Computed values

RuRb₃H₆ in Fm3̄m, No. 225, at p = 3 GPa / r²SCAN / volume: 15.4 Å³ per atom
stannite HgCu₂GeS₄, -1% biaxial strain parallel to (110) / MACE-MPA-0+D3(BJ) (machine-learned potential) / volume: 19.5 Å³ per atom [measured: unstrained HgCu2GeS4 (I-42m): volume 19.84 Å³/atom (diffraction)]
Si3GeSn2 in P3m1, -3% biaxial strain in the (0001) plane / GGA-PBEsol / volume: 23.7 Å³ per atom
F in R-3m, at 2 GPa / vdW-DF2 / volume: 12.4 Å³ per atom
CsMnFeCl6 in P-31m / MACE-MPA-0 (machine-learned potential) / volume: 32.6 Å³ per atom
Bi₂PdSrO₆ in R3, No. 146 / vdW-DF2 / volume: 16.3 Å³ per atom
C₅H₅Br₂N in Pca2₁, No. 29, at p = 4.5 GPa / vdW-DF-C09 / volume: 10.6 Å³ per atom [measured: C5H5Br2N (Pca21) at ambient pressure: volume 13.59 Å³/atom (293 K, diffraction)]
molybdenum disulfide in C2/m, No. 12 / r2SCAN+rVV10 / volume: 18.1 Å³ per atom [measured: MoS2 (R3m): volume 17.73 Å³/atom (diffraction)]
Ba2CaRuSe6 in I4/m / r²SCAN / volume: 27.7 Å³ per atom
Hf₃C₂ in P3̄m1, No. 164 / r²SCAN / volume: 14.9 Å³ per atom
Al₄HfSc in F4̄3m, No. 216 / r²SCAN / volume: 17.4 Å³ per atom
Al₃Fe₅ in Cmmm, No. 65, ε_[001] = +1.5%, uniaxial / r²SCAN (remark: doubtful: it relaxed to a cell whose proportions differ from the given one's by over 8%) / volume: 12.7 Å³ per atom
Sn₂Sb₂Te₃S₂ in Cm, No. 8, -1.5% biaxial strain parallel to (100) / r²SCAN / volume: 30.9 Å³ per atom
Sn₂TiS₅Se in Cm, No. 8 / HSE06+D3 / volume: 22.8 Å³ per atom
CH3Cl in Cmc21, at 4.5 GPa / HSE06+D3 / volume: 9.4 Å³ per atom
HfZrTiSe6 in Cm / r2SCAN+rVV10 / volume: 24.4 Å³ per atom
Fe2TeS6 in P42/mnm, at 5 GPa / PET-OMat-S (machine-learned potential) / volume: 17.5 Å³ per atom
Sn4Si7C in Pm, -2% biaxial strain in the (010) plane / PET-OMAD-S (machine-learned potential) / volume: 21.5 Å³ per atom
MnSrAs in P4/nmm, No. 129, at p = 4.5 GPa / HSE (remark: doubtful: it relaxed to a cell whose proportions differ from the given one's by over 8%) / volume: 22.3 Å³ per atom
Pt₂RhFe₅ in P3m1, No. 156 / GGA-PBEsol / volume: 12.9 Å³ per atom
Lu3ScGe4 in Cm, -2% biaxial strain in the (010) plane / GGA-PBEsol / volume: 19.4 Å³ per atom
PtCo₄Mo in F4̄3m, No. 216, +1% biaxial strain parallel to (001) / DFT-LDA / volume: 11.4 Å³ per atom
InAg₇ in Fm3̄m, No. 225 / GGA-PBEsol / volume: 17.2 Å³ per atom
PbCd3Se2S2 in P1, Cm order with 54% unlike pairs / GGA-PBEsol / volume: 26.8 Å³ per atom
Ga₂Ru₂Ge in P3̄m1, No. 164 / GGA-PBEsol / volume: 15.4 Å³ per atom
CsCl-type GaRh / GAM / volume: 14.0 Å³ per atom [measured: volume 13.55 Å³/atom (diffraction)]
Nb₂CuSb₃ in P4̄m2, No. 115 / SCAN+rVV10 / volume: 19.3 Å³ per atom
BiCa₂SbO₆ in R3̄, No. 148 / HSE / volume: 14.1 Å³ per atom
barium disilicide in P4₃32, No. 212, at p = 1.5 GPa / DFT-LDA / volume: 23.7 Å³ per atom [measured: BaSi2 (P-3m1) at ambient pressure: volume 25.20 Å³/atom (diffraction)]
cyclododecasulfur (sulfur), +0.8% biaxial strain parallel to (010) / rev-vdW-DF2 / volume: 25.6 Å³ per atom [measured: unstrained S (Pnnm): volume 26.05 Å³/atom (diffraction)]
RhSrO₃ in P6₃/mmc, No. 194 / GGA-PBEsol / volume: 12.9 Å³ per atom
bismuth nickelate in R3̄c, No. 167 / SevenNet-0 (machine-learned potential) / volume: 11.4 Å³ per atom